Simulation summary

compound; symmetry; system; functional; remark; result; lab value
NbTaSe5; No. 38; -; PBEsol; -; E_f -0.38 eV atom⁻¹; -
ScRbF4; No. 127; -; PET-MAD-S 1.6 (machine-learned potential); -; E_f -3.90 eV atom⁻¹; -
WMgZn2O6; No. 87; -; PBE; without LO-TO splitting; highest-frequency Γ mode without LO–TO splitting 959 cm^-1; -
gamma-CuTi; No. 129; at a pressure of 16 GPa; PBEsol; -; "a 2.981 Å; lattice parameter c 5.686 Å; ρ 7.325 g cm⁻³; mean nearest-neighbour (NN) spacing 2.490 Å; minimum distance from Ti to its nearest neighbors 2.530 Å; maximum distance from Ti to its first-shell neighbors 3.036 Å"; "CuTi (B11, P4/nmm) at ambient pressure: a = 3.12, c = 5.92 Å; CuTi (amorphous) at ambient pressure: density 6.25 g/cm³"
CoSi2; No. 139; at a pressure of 4 GPa; WC; doubtful: it includes the strain energy of another functional's geometry; enthalpy relative to the P-3m1 phase 57.55 meV atom⁻¹; -
MnTiSr2O6; No. 123; [100] axis strained by +2%, remaining dimensions unchanged; PBEsol; not the ground state; net magnetic moment μ 0.30 μB/atom; -
MnCd2Al; Fm-3m; -; PET-OMat-S (machine-learned potential); -; E_f 0.26 eV atom⁻¹; -
ordered Hf0.5Zr0.5N; No. 59; (001) biaxial strain, ε = -2%; r2SCAN; doubtful; energy relative to the unstrained structure 19.06 meV atom⁻¹; -
HfMoSi4; Cmme; -; optB88-vdW; -; mean atomic volume 15.3 Å³/atom; -
Hf18Co5Sn3Si; Pm; -; PBE; -; highest spin moment of any atom 0.000 μ_B; -
AlB3N4; Pmm2; -; GFN1-xTB (tight binding); doubtful: it relaxed to a cell whose proportions differ from the given one's by over 8%; mean atomic volume 11.5 Å³/atom; -
HgMgHF3; No. 63; -; SCAN; doubtful: it includes the strain energy of another functional's geometry; E_f -2.01 eV atom⁻¹; -
ordered ZnS0.5Se0.5; No. 166; -; WC; -; mean atomic volume 17.4 Å³/atom; -
Nb2LiKO6; No. 160; -; r2SCAN; doubtful; lattice parameter c 16.25 Å; -
InN; No. 194; -; rev-vdW-DF2; -; E_f 0.32 eV atom⁻¹; InN (P63mc): formation enthalpy -4.8 kcal/mol (298 K)
RbKLu2S4; C2/m; -; r2SCAN; doubtful: it includes the strain energy of another functional's geometry; E_f -2.14 eV atom⁻¹; -
WK2O4; No. 12; at a pressure of 12 GPa; PBEsol; -; effective mass of electrons 2.40 m₀; -
AlAg2Co; No. 156; at a pressure of 10 GPa; r2SCAN; -; "density of states within about 0.2 eV of the Fermi energy 0.343 states/eV per atom; average Fermi velocity 6.270 10⁵ m/s; spin polarization near E_F -9.89 %; highest spin moment of any atom 1.554 μ_B"; -
SnGeSSe; No. 6; (001) biaxial strain, ε = -1%; rev-vdW-DF2; -; "a 8.748 Å; b lattice parameter 3.904 Å; lattice parameter c 11.17 Å; ρ 5.264 g cm⁻³; mean nearest-neighbour (NN) spacing 2.580 Å; minimum distance from Se to its nearest neighbors 2.582 Å"; -
Ga2AlIn3As6; No. 157; -; PET-OMat-S (machine-learned potential); without LO-TO splitting; highest-frequency Γ mode without LO–TO splitting 316 cm^-1; -
Ru2SrBaO6; No. 38; -; PW91; doubtful: it includes the strain energy of another functional's geometry; E_f -1.79 eV atom⁻¹; -
ordered CdSe0.25Te0.75; No. 160; at a pressure of 4 GPa; PBE; -; "a 4.482 Å; lattice parameter c 43.86 Å; ρ 5.949 g cm⁻³; mean nearest-neighbour (NN) spacing 2.721 Å; minimum distance from Te to its nearest neighbors 2.771 Å; maximum distance from Te to its first-shell neighbors 2.795 Å"; -
Co3PtGe2Si2; No. 6; -; PBEsol; -; E_f -0.50 eV atom⁻¹; -
rutile GeO2; P42/mnm; -; LDA; -; computed VBM–CBM gap 1.55 eV; band gap 4.68 eV (rutile, 10 K, optical absorption)
SiC; No. 187; -; PBE+D3(BJ); -; E_f 0.94 eV atom⁻¹; SiC (F-43m): formation enthalpy -73.1 kJ/mol, or -0.379 eV per atom (give or take 0.033, at 298 K)
Hg2Zn2S3Se; P3m1; -; PBEsol; -; E_f -0.43 eV atom⁻¹; -
GaSe; -; 2D sheet, biaxial in-plane strain ε = +1.6%; HSE06@PBE; -; ionization potential 6.24 eV; -
BiLiCl4; No. 12; -; optB88-vdW; -; min. optical phonon freq. at Γ (imag. as negative) 65.63 cm^-1; -
Nb2Zr2HfN5; No. 160; -; PET-MAD-S 1.6 (machine-learned potential); -; min. optical phonon freq. at Γ (imag. as negative) 84.60 cm^-1; -
ZrHfGe2O8; No. 21; -; PBEsol; -; mean atomic volume 12.6 Å³/atom; -
MnKP; No. 129; at a pressure of 8 GPa; PBE; not the ground state; net magnetic moment μ 0.41 μB/atom; -
ordered Hf0.5Ti0.5Se2; No. 164; -; r2SCAN; -; density of states within about 0.2 eV of the Fermi energy 0.111 states/eV per atom; -